Computed values

formula & symmetry & case & method & remark & atomic volume [Å³ per atom] & measured \\
\hline
monoclinic Zn$_{3}$Al$_{3}$SbAs$_{2}$Se$_{3}$ & Cm & - & r2SCAN & - & 23.9 & - \\
monoclinic CaMg$_{2}$PAs & Cm & - & PET-MAD-S 1.6 (machine-learned potential) & - & 22.4 & - \\
tetragonal SrSiAs$_{2}$ & I$\bar{4}$2d & - & r2SCAN & - & 25.5 & - \\
MgPd5 & P-62m & - & HSE06 & - & 15.2 & - \\
hexagonal Co$_{4}$PtNi & P6/mmm & at 3 GPa & PET-OMat-S (machine-learned potential) & - & 11.7 & - \\
rhombohedral In$_{2}$Ga$_{3}$P$_{4}$Sb & R3m & - & HSE06 & - & 24.2 & - \\
trigonal Al$_{3}$NPAs & P3m1 & at 8 GPa & r2SCAN0 & - & 16.2 & - \\
cubic Li$_{2}$AuSi & F$\bar{4}$3m & - & optB88-vdW & - & 14.1 & - \\
tetragonal BaZn$_{2}$GaSn & I4mm & - & SevenNet-0 (machine-learned potential) & doubtful: it relaxed to a cell whose proportions differ from the given one's by over 8% & 24.5 & - \\
rhombohedral CdCN$_{2}$ & R$\bar{3}$m & +0.8% biaxial strain in the (11-20) plane & TM & - & 13.3 & unstrained CdCN2 (R-3m): volume = 13.10 Å³/atom (diffraction) \\
tetragonal Ti$_{3}$Cu$_{2}$ & I4/mmm & - & PBEsol & - & 14.4 & - \\
Li2TeIBr5 & Cm & +1% uniaxial strain along [100] & r2SCAN+D3(BJ) & - & 29.1 & - \\
Li3As & Fm-3m & - & PBEsol+D3 & - & 13.6 & Li3As (P63/mmc): volume = 16.27 Å³/atom (diffraction) \\
V5Ga & Cmmm & - & r2SCAN & - & 13.4 & - \\
tetragonal Ti$_{2}$IrSi$_{3}$ & P4/mmm & - & PET-OMat-S (machine-learned potential) & - & 14.2 & - \\
tetragonal MoNi$_{2}$Al & P4/mmm & - & HSE06 & - & 12.2 & - \\
monoclinic Sr$_{2}$Mg$_{3}$CdIn$_{2}$Sn$_{2}$ & C2 & - & r2SCAN & - & 27.8 & - \\
rhombohedral GaAl$_{4}$PSb$_{4}$ & R3m & +2% biaxial strain in the (0001) plane & r2SCAN+SOC & - & 28.3 & - \\
rhombohedral CdZnSn$_{2}$O$_{6}$ & R3 & - & HSE06 & - & 12.2 & - \\
monoclinic Sr$_{3}$WO$_{6}$ & C2/m & - & r2SCAN & - & 14.9 & - \\
tetragonal InScB$_{2}$As$_{4}$ & I$\bar{4}$2m & - & BEEF-vdW & - & 20.1 & - \\
monoclinic Li$_{3}$POSe$_{3}$ & Cm & - & r2SCAN & - & 19.5 & - \\
InGa2PSb2 & P3m1 & - & r2SCAN & - & 27.9 & - \\
orthorhombic Cs$_{2}$Li$_{4}$PSb & Pmm2 & - & HSE06 & - & 28.4 & - \\
Ti6O & P-31m & +1.2% uniaxial strain along [0001] & r2SCAN-L & - & 15.3 & unstrained Ti6O (P-31m): volume = 15.43 Å³/atom (diffraction) \\
tetragonal CaCuNiP$_{2}$ & I$\bar{4}$m2 & - & BLYP & - & 15.9 & - \\
orthorhombic GaBAsSb & Pmm2 & - & SCAN & - & 20.3 & - \\
rhombohedral Zr$_{2}$GeC & R$\bar{3}$m & - & LDA & - & 15.7 & - \\
CaAu2Te2 & P-3m1 & - & LDA & - & 26.3 & - \\
monoclinic Ge$_{2}$SnTe$_{2}$S$_{2}$ & Cm & - & HSE06 & - & 26.4 & - \\
ScOF & Pnma & - & PBEsol & - & 11.0 & ScOF (P21/c): volume = 11.46 Å³/atom (diffraction) \\
alpha-CaF$_{2}$ & - & - & r2SCAN & - & 13.5 & volume = 13.59 Å³/atom (298 K, diffraction) \\